Benchmark for C10H7Br2NO3S (P-1)

Volume: experiment: 13.14 Å³/atom (293 K, diffraction) | calculated: r2SCAN+rVV10 12.25 Å³/atom; r2SCAN+D3(BJ) 12.44 Å³/atom; rVV10 12.35 Å³/atom; HSE06+D3 12.91 Å³/atom